PBEsol predicts that a sheet of PbCl₂ has a calculated bandgap of 2.95 eV. GFN1-xTB (tight binding) gives NbWMo₂Se₈ (No. 25) (+1.6% biaxial strain in the (010) plane) a calculated bandgap of 0.00 eV. Experiment gives MgZn2O3 (alloy, P63mc) a band gap of 3.99 eV (film, optical transmission). SCAN predicts that MgZn₂O₃ (No. 119) (-0.5% biaxial strain in the (100) plane) has a calculated bandgap of 1.89 eV. HSEsol gives AgCuO (No. 67) a calculated bandgap of 1.46 eV.